DFT results

## Pd4Mg3Al in P4/mmm, #123, P4/mmm-type order, 33% pairs of dissimilar atoms
mBEEF results
theoretical VBM–CBM gap: 0.00 eV

## MoZn2 in Cmcm, #63
GGA-PBEsol results
theoretical VBM–CBM gap: 0.00 eV

## Zn4O3Te in I-42m, #121
HSE06 hybrid DFT results
theoretical VBM–CBM gap: 1.25 eV

## Mo2Ru3 in I4/mmm, #139
TPSS results
theoretical VBM–CBM gap: 0.00 eV

## CsRb3Na2Li2Te4 in Fmm2, #42
SCAN results
theoretical VBM–CBM gap: 2.62 eV

## Li2InAlSSe3 in P1
rVV10 results
theoretical VBM–CBM gap: 2.21 eV

## WMoRu5Ir in P1
HSE06 hybrid DFT results
theoretical VBM–CBM gap: 0.00 eV

## Cd2LaRh in Cmcm, #63, uniaxial strain ∥ [010]: +3%
r2SCAN meta-GGA results
theoretical VBM–CBM gap: 0.00 eV

## YNiSb in F-43m, #216, ε_biax = +1.6% in the (001) plane, all other strains zero
HSE06 hybrid DFT results
theoretical VBM–CBM gap: 0.38 eV

## MoRu3 in Pmm2, #25
HSE06 hybrid DFT results
theoretical VBM–CBM gap: 0.00 eV

## ordered PbSe0.5Te0.5 in P3m1, #156
GW (G₀W₀@r2SCAN) results
theoretical VBM–CBM gap: 1.48 eV
expt.: PbSe0.5Te0.5 (alloy, Fm-3m): band gap 0.3 eV (300 K, optical gap)

## V2S5 in Pmmn, #59
HISS results
theoretical VBM–CBM gap: 1.63 eV

## LiTaO3 in R-3c
HSE12s results
theoretical VBM–CBM gap: 5.00 eV
expt.: LiTaO3 (R3c): band gap 4.8 eV (powder, UV-vis diffuse reflectance)

## Mg3CdHgSeTe4 in Cm
evGW0@r2SCAN results
theoretical VBM–CBM gap: 2.40 eV

## hexagonal La2O3 in P-3m1, +3.6% shear strain between [11-20] and [1-100]
GGA-PBEsol results
theoretical VBM–CBM gap: 3.70 eV
expt.: unstrained La2O3 (P-3m1): band gap 6.0 eV (approximate)

## FeSi-type RuSi in P2_13, #198, uniaxial strain ∥ [110]: +1.6%
GGA-PBEsol results
theoretical VBM–CBM gap: 0.17 eV
expt.: unstrained RuSi (P213): band gap 0.31 eV (activated resistivity)

## Pt2NiCuAl6 in Amm2
LAK results
theoretical VBM–CBM gap: 0.00 eV

## PbMgSSe in R3m, at 2 GPa
HSE06 hybrid DFT results
theoretical VBM–CBM gap: 0.47 eV

## Sc6As4TeS in C2/m, -2% uniaxial strain along [001]
HSE06 hybrid DFT results
theoretical VBM–CBM gap: 0.00 eV

## LiLa2O3H in Immm, #71
TASK results
theoretical VBM–CBM gap: 3.21 eV

## NbSn4S8Se2 in P3m1, #156, +3% [11-20]/[0001] shear strain
rev-vdW-DF2 results
theoretical VBM–CBM gap: 0.00 eV

## C4H8N2S2 in C2/c, #15
r2SCAN+rVV10+SOC results
theoretical VBM–CBM gap: 3.77 eV

## InGa5AsSb5 in P3m1, on the lattice of InAl5AsSb5
HSE06 hybrid DFT results
theoretical VBM–CBM gap: 0.49 eV

## Cr4ZrSe8 in P-3m1, on the lattice of Cr4TiSe8
PBEsol+DMFT results
theoretical VBM–CBM gap: 0.00 eV